Simulation summary

1. BaP3 (C2/m), biaxially strained by +2% in the (100) plane: PET-OMat-S (machine-learned potential) energy relative to the unstrained cell 4.408 meV/atom, mean in-plane stress, positive in tension 1.377 GPa
2. Y2CuAl3 (Cm): r2SCAN+SOC formation energy -0.51 eV per atom
3. Ta2Al (P-62m): r2SCAN+rVV10 formation energy -0.07 eV per atom [experimental value: Ta2Al (P42/mnm): formation enthalpy -34.2 kJ/mol, or -0.118 eV/atom (298 K, Knudsen effusion mass spectrometry)]
4. ScCo3Al2 (P4/mmm): r²SCAN density 6.137 g/cm³, mean distance to the nearest neighbour 2.500 Å, lattice constant a 2.916 Å, lattice constant c 8.771 Å, mean distance from the Sc site to its 14 nearest neighbours 2.760 Å
5. ZrSn2S2Se4 (C2/m), at a pressure of 1 GPa: r2SCAN+D3(BJ) lattice constant a 13.86 Å, lattice constant b 3.741 Å, lattice constant c 8.714 Å, density 5.362 g/cm³, mean distance to the nearest neighbour 2.632 Å, shortest distance from Zr to its first shell of neighbours 2.684 Å
6. Mg3RhCu2 (P4/mmm): LDA bulk modulus 98 GPa
7. LaHfN2I (P21/m), at 2 GPa: rSCAN calculated smallest direct gap 2.365 eV
8. BaAuSn3 (I4mm): r2SCAN+rVV10 formation energy -0.59 eV per atom
9. TaW4 (R-3m): PET-OMAD-S (machine-learned potential) lowest optical phonon at the zone centre (negative if imaginary) 152.0 cm⁻¹
10. Ba2LaRuO6 (P-1): HSE06 (remark: not the ground state) volume 15.5 Å³ per atom [experimental value: volume 15.59 Å³/atom (diffraction)]
11. PbSi4C2Ge3 (Imm2): r²SCAN density 5.172 g/cm³, mean distance to the nearest neighbour 2.100 Å, lattice constant a 3.181 Å, lattice constant b 20.06 Å, lattice constant c 5.650 Å, mean distance from the Pb site to its 2 nearest neighbours 2.734 Å
12. Hf2Mo2C3N (Pmmm): PBEsol formation energy -0.65 eV per atom
13. HfGeO4 (P-421m): PBEsol bulk modulus 219 GPa [experimental value: HfGeO4 (I41/a): bulk modulus 242 GPa (high-pressure angle-dispersive powder X-ray diffraction)]
14. NaPtO6I (P312): r²SCAN mean electron effective mass 1.67 electron masses
15. rhombohedral MoB2: PET-OMat-S (machine-learned potential) lowest optical phonon at the zone centre (negative if imaginary) 180.1 cm⁻¹
16. IF3 (Cmc21): HSE06+D3(BJ) (remark: doubtful: the cell's symmetry or starting geometry may have kept it from a lower structure) calculated smallest direct gap 3.808 eV
17. C4S6 (P21/c): DSH calculated smallest direct gap 2.987 eV
18. MoCu (Pmma): r²SCAN density of states within about 0.2 eV of the Fermi level 0.685 states/eV per atom, mean Fermi velocity 3.959 10⁵ m/s
19. AgZn2GaSe4 (I-42m), +1.2% [110] uniaxial strain: PET-OMat-S+D3(BJ) (machine-learned potential) (remark: without LO-TO splitting) highest zone-center phonon frequency 247 cm⁻¹
20. K2Na2STe (P4mm): PBEsol (remark: doubtful) hole mass (harmonic mean over directions) 0.747 m_e
21. spinel MgGa2O4: HSE06+BSE refractive index at 589 nm with excitons 1.950 [experimental value: refractive index 1.88 (spinel, single crystal, at 600 nm, ellipsometry)]
22. Pb5S4Se (C2/m): PBEsol calculated smallest direct gap 0.191 eV
23. YSn2N3 (P-3m1): vdW-DF2 bulk modulus 110 GPa
24. Al3SbS4Se2 (Cm): LDA calculated smallest direct gap 1.896 eV
25. TiPt5P (P4/mmm): MACE-MPA-0 (machine-learned potential) volume 15.4 Å³ per atom
26. SnGe (R-3m), -2% biaxial strain in the (0001) plane: GFN1-xTB (tight binding) volume 28.0 Å³ per atom
27. Zn2Cd3In2S8 (F222): PET-OMAD-S (machine-learned potential) shear modulus (Hill average) 20.02 GPa, Young's modulus (Hill average) 52.89 GPa, highest zone-centre vibration of the computed cell 320.0 cm⁻¹, energy of mixing from Zn5In2S8 and Cd5In2S8 in the I-4m2 structure 6.281 meV/atom, Poisson's ratio (Hill average) 0.321, longitudinal speed of sound in a polycrystal 4.106 km/s
28. CdSnF6 (Fm-3m): PBEsol+D3(BJ)-ATM (remark: without LO-TO splitting) highest zone-center phonon frequency 623 cm⁻¹
29. InAlN2 (I-42d), -1% [001] uniaxial strain: AM05 volume 12.7 Å³ per atom
30. CaSiPAs (I212121): LAK (remark: doubtful: it includes the strain energy of another functional's geometry) formation energy -0.67 eV per atom
31. Mg2HfTiN4 (P2/m): mBJ hole mass (harmonic mean over directions) 0.522 m_e
32. Sr5Mg (P-6m2): PBEsol formation energy 0.04 eV per atom